Calculated properties

At the DFT-LDA level, a sheet of Ga2S3 (remark: without LO-TO splitting) shows a maximum zone-center phonon frequency (no LO-TO splitting) of 347 1/cm.

According to vdW-DF-cx, 2H-Au (remark: without LO-TO splitting) has a maximum zone-center phonon frequency (no LO-TO splitting) of 161 1/cm.

At the Tersoff (force field) level, ordered Ge₀.₇₅Si₀.₂₅ [No. 12] (biaxial ε∥ = -2%, (001) plane) (remark: without LO-TO splitting) shows a maximum zone-center phonon frequency (no LO-TO splitting) of 519 1/cm.

Experiment gives Ge0.25Si0.75 (diamond-type random alloy, Fd-3m) a highest zone-centre phonon of 502 cm⁻¹ (film, 300 K, Raman scattering). At the MACE-MPA-0 (machine-learned potential) level, ordered Ge₀.₂₅Si₀.₇₅ [No. 160] (remark: without LO-TO splitting) shows a maximum zone-center phonon frequency (no LO-TO splitting) of 399 1/cm.

According to SevenNet-l3i5 (machine-learned potential), TiIrRu₂Si₄ [No. 6] (remark: without LO-TO splitting) has a maximum zone-center phonon frequency (no LO-TO splitting) of 410 1/cm.

According to MACE-MPA-0 (machine-learned potential), BaSnZrTiO₆ [No. 216] (remark: without LO-TO splitting) has a maximum zone-center phonon frequency (no LO-TO splitting) of 773 1/cm.

According to GGA-PBE, SnGe [F-43m] (remark: without LO-TO splitting) has a maximum zone-center phonon frequency (no LO-TO splitting) of 217 1/cm.

At the GGA-PBE level, Sc₄AlGaN₆ [No. 12] (remark: without LO-TO splitting) shows a maximum zone-center phonon frequency (no LO-TO splitting) of 659 1/cm.

At the GGA-PBE level, HfZrO4 [P-4m2] (-1.6% biaxial strain in the (001) plane) (remark: without LO-TO splitting) shows a maximum zone-center phonon frequency (no LO-TO splitting) of 674 1/cm.

At the MACE-MPA-0+D3(BJ) (machine-learned potential) level, Sr₂HfZrO₆ [No. 83] (remark: without LO-TO splitting) shows a maximum zone-center phonon frequency (no LO-TO splitting) of 765 1/cm.

According to SevenNet-l3i5 (machine-learned potential), FeMn₂Ni [No. 123] (remark: not the ground state; doubtful: it relaxed to a cell whose proportions differ from the given one's by over 8%; without LO-TO splitting) has a maximum zone-center phonon frequency (no LO-TO splitting) of 236 1/cm.

At the SevenNet-0 (machine-learned potential) level, LaLuAl₂O₆ [No. 164] (remark: without LO-TO splitting) shows a maximum zone-center phonon frequency (no LO-TO splitting) of 855 1/cm.

According to GGA-PBEsol, IrCuAl [No. 216] (remark: without LO-TO splitting) has a maximum zone-center phonon frequency (no LO-TO splitting) of 279 1/cm.

At the PET-OMat-S (machine-learned potential) level, CuCd [Fd-3m] (remark: without LO-TO splitting) shows a maximum zone-center phonon frequency (no LO-TO splitting) of 157 1/cm.

According to GGA-PBEsol, ScCu₂InO₄ [No. 12] (remark: without LO-TO splitting) has a maximum zone-center phonon frequency (no LO-TO splitting) of 676 1/cm.

As measured, SiO2 (rutile (stishovite), P42/mnm) has a highest zone-centre phonon of 967 cm⁻¹ (Raman scattering). At the GGA-PBEsol level, SiO₂ [No. 141] (remark: without LO-TO splitting) shows a maximum zone-center phonon frequency (no LO-TO splitting) of 923 1/cm.

As measured, RbCl (Fm-3m) has a highest zone-centre phonon of 118 cm⁻¹ (film, far-infrared transmission). According to MS2, rock salt RbCl (at 1 GPa) (remark: without LO-TO splitting) has a maximum zone-center phonon frequency (no LO-TO splitting) of 132 1/cm.

At the r2SCAN meta-GGA level, HgCd₂STe₂ [No. 156] (remark: without LO-TO splitting) shows a maximum zone-center phonon frequency (no LO-TO splitting) of 259 1/cm.

According to SevenNet-0 (machine-learned potential), marcasite-type RuAs₂ [No. 58] (ε_[010] = +1.5%, uniaxial) (remark: without LO-TO splitting) has a maximum zone-center phonon frequency (no LO-TO splitting) of 225 1/cm.

At the SevenNet-0 (machine-learned potential) level, NiV₂ [No. 225] (remark: without LO-TO splitting) shows a maximum zone-center phonon frequency (no LO-TO splitting) of 257 1/cm.

According to MACE-MPA-0 (machine-learned potential), FeVO4 [Cmmm] (remark: without LO-TO splitting) has a maximum zone-center phonon frequency (no LO-TO splitting) of 683 1/cm.

Experimentally, AlN (F-43m) has a highest zone-centre phonon of 646 cm⁻¹ (film, infrared spectroscopic ellipsometry). At the GGA-PBE level, AlN [No. 216] (remark: without LO-TO splitting) shows a maximum zone-center phonon frequency (no LO-TO splitting) of 643 1/cm.

At the rVV10 level, SnO [No. 31] (biaxial ε∥ = -1.2%, (010) plane) (remark: without LO-TO splitting) shows a maximum zone-center phonon frequency (no LO-TO splitting) of 461 1/cm.

At the PET-OMat-S (machine-learned potential) level, Cd₃SnSe₄ [No. 65] (remark: without LO-TO splitting) shows a maximum zone-center phonon frequency (no LO-TO splitting) of 137 1/cm.